r²SCAN run on Sr3TeO4Br2 (Amm2, orthorhombic) finished: ε_∞ (r2SCAN) = 3.44
r²SCAN run on TlCdF3 (Pm-3m) finished: V/N = 17.1 Å³/atom
HSE06+D3 run on C4H8O2N4 (P-1, triclinic) finished: net magnetic moment μ = 0.00 μB/atom
r2SCAN+rVV10 with independent particles and HSE06's gap, where absorption reaches 1 per μm run on γ-PdCl2, gap: HSE06, wavelength: 589, thickness: 500 (remark: by direct transitions alone, 0.64 eV above the indirect gap) finished: E(α = 1 μm⁻¹) = 2.73 eV
r2SCAN+rVV10 run on Pb3LaO4Cl (I4mm) finished: static ε_r = 16.0
r2SCAN+rVV10 run on Th2PPo (R-3m) finished: net magnetic moment μ = 0.00 μB/atom
r²SCAN run on Sc2Hf3Ti7N12 (Cmmm, orthorhombic) finished: ΔE_f = -1.95 eV/atom
r²SCAN run on Cs2NaSbF6 (Fm-3m, cubic) finished: ΔE_f = -2.80 eV/atom
r2SCAN+rVV10 run on Cs2KSbBr6 (Fm-3m, cubic) finished: net magnetic moment μ = 0.00 μB/atom
r²SCAN run on CaAgAs (P-62m, hexagonal) finished: V/N = 21.4 Å³/atom; vs experiment: volume 21.32 Å³/atom (diffraction)
r²SCAN run on ScMgRh4Pb2 (R-3m, rhombohedral) finished: maximum local magnetic moment = 0.24 μB, volume magnetization μ_0M = 0.08 T, absolute spin polarisation at the Fermi level = 48 %, energy of the lowest non-ferromagnetic order relative to the ferromagnetic state = 5.5 meV per magnetic atom
r2SCAN+rVV10 run on Zn2NF (I-42d, tetragonal) finished: V/N = 13.0 Å³/atom